Computed values

NiNa₂H₄ (I4/mmm) by DFT-r2SCAN -> shear modulus 14 GPa, Young's modulus 36 GPa
ZrY₄N₅ (I4/mmm) by DFT-r2SCAN -> density 6.11 g/cm³, energy above competing phases 25 meV/atom, cohesive energy 6.56 eV/atom, states at Fermi level 0.14 per eV per atom
hcp Zr by DFT-PBEsol -> net moment 0.00 μB per atom
Sc₂SbSe (Pmmn), (011)-oriented surface by r2SCAN+rVV10 -> work function 3.29 eV
GaV₂C MAX phase, (202̄1)-oriented surface by DFT-r2SCAN -> surface energy 2.24 J/m²
B-Nb2O5 (C2/c) by DFT-r2SCAN -> shear modulus 64 GPa, Young's modulus 162 GPa [experiment: Nb2O5 (P2/m): shear modulus 58.5 GPa (polycrystal, 295 K, sonic resonance); Nb2O5 (phase not stated): Young's modulus 171 GPa (ceramic, 298 K, extrapolated to zero porosity)]
CoCa₄O₆ (R3̄c), (112̄0)-oriented surface by r2SCAN+U (remark: with the H2O split) -> adsorption energy of H2O on a metal or metalloid ion -1.73 eV, adsorption energy of CO on a metal or metalloid ion less that of H2O 1.32 eV
Mg₂GeO₄ (Fd3̄m) by HSE06 with spin-orbit coupling where it matters, at 300 K -> density-of-states mass of the electrons in HSE06 0.35 mₑ
Nb₃Zr (Immm) by DFT-r2SCAN -> density 8.02 g/cm³, energy above competing phases 72 meV/atom, cohesive energy 6.18 eV/atom, states at Fermi level 1.52 per eV per atom
Ag₄₀LaSb₇S₃₂ (Cm) by r2SCANh -> calculated band gap 1.49 eV
Sb₄Te₂S (R3̄m), neutral v_S defect, S-rich by r2SCAN+rVV10 -> defect formation energy 1.88 eV
Ga₂ScTh₂ (P4/mbm) by DFT-r2SCAN -> density 8.48 g/cm³, energy above competing phases 0 meV/atom, cohesive energy 4.87 eV/atom, states at Fermi level 0.90 per eV per atom
VS₃ (P2₁/m) by r2SCAN+rVV10 -> exfoliation energy 22.06 meV/Å²
Ta₂Zr₄C₅ (C2/m) by DFT-PBEsol -> shear modulus 157 GPa, Young's modulus 383 GPa
Al₃Fe₅ (Im3̄m), (211)-oriented surface by DFT-r2SCAN (remark: perhaps lowered by a distortion) -> surface energy 2.01 J/m²
PdLaSi₃ (I4mm), (001)-oriented surface by RPBE -> adsorption energy of H by RPBE -0.30 eV
SnHPO₃ (P2₁/c) by r2SCAN+rVV10 -> bulk modulus 22 GPa
Ba2CaUO6 (P21/c) by DFT-r2SCAN -> bulk modulus 104 GPa
ScZr16Si7 (I422), dilute Sc solute by DFT-r2SCAN (remark: with the Sc on Zr) -> heat of solution of the dopant 0.16 eV, heat of solution of the dopant at saturation 0.31 eV, change of volume by one atom of the dopant 0.4 Å³, binding energy of the dopant with a vacancy 0.15 eV
Bi4Te5Se (C2/m) by r2SCAN+rVV10 -> density 7.37 g/cm³, energy above competing phases 99 meV/atom, cohesive energy 2.75 eV/atom, states at Fermi level 0.04 per eV per atom
Zn15V16SbO48 (P1) by r2SCAN+U -> volume 10.7 Å³ per atom
α-GaLiO₂ (R3̄m), (112̄0)-oriented surface by DFT-r2SCAN -> adsorption energy of whole H2 in r2SCAN -0.17 eV
ordered Sn₀.₁₂₅Si₀.₈₇₅ (P4̄3m) by r2SCAN+rVV10 -> volume 21.6 Å³ per atom
ordered BeSiAs₀.₅P₁.₅ (C2), Gaᵢ defect by a hydrogen-like model (on r2SCAN's band mass) (remark: a hydrogen-like estimate) -> defect's donor level, below the conduction-band bottom 0.05 eV
Ga₁₃Fe₄ (C2/m) by DFT-r2SCAN -> largest atomic moment 1.97 μB, magnetisation 0.00 T, size of the spin polarisation at Fermi level 0.00 %
ordered Ag₂Te₀.₅Se₂.₅ (I4/m), (321)-oriented surface by DFT-r2SCAN -> surface energy 0.36 J/m²
PtTiO4 (I41md) by DFT-r2SCAN -> density 7.94 g/cm³, energy above competing phases 18 meV/atom, cohesive energy 5.58 eV/atom
Cu₃CaS₃ (R3̄), (112̄6)-oriented surface by DFT-r2SCAN -> surface energy 0.48 J/m²
HoRbP₂O₇ (P2₁/c), (110)-oriented surface by r2SCAN+rVV10 (remark: perhaps lowered by a distortion) -> surface energy 0.62 J/m²
aragonite-type SrCO₃ by r2SCAN+rVV10 -> net moment 0.00 μB per atom
Nd₂SiS (Cmcm) by r2SCAN+rVV10 -> density 6.05 g/cm³, energy above competing phases 41 meV/atom, states at Fermi level 0.47 per eV per atom
LaMnCuP2 (I-4m2) by DFT-r2SCAN -> net moment 0.00 μB per atom